Calculated properties

Calculations on a (1 1 0)-oriented surface of monazite-type LaAsO₄ [P2₁/c, no. 14] with r2SCAN yield an ionization potential (semilocal DFT) of 7.62 eV and a semi-local DFT electron affinity (EA) of 2.48 eV. With r2SCAN, we obtain for Al₂TaVN₄ [Pmmn, no. 59] a shear modulus G of 254 GPa and a Young's modulus of 598 GPa. Calculations on CdGeO₃ ilmenite [R3̄, no. 148] with r2SCAN yield an atomic volume of 11.3 A^3/atom. As measured, CdGeO3 (C2/c) has a volume of 13.41 Å³/atom (diffraction). With r²SCANh, we obtain for YMoO₃ [Pnma, no. 62] a largest atomic magnetic moment of 1.56 Bohr magnetons, a spontaneous magnetization of 0.00 T and an energy of the lowest non-ferromagnetic order relative to the ferromagnetic state of -125 meV per magnetic atom.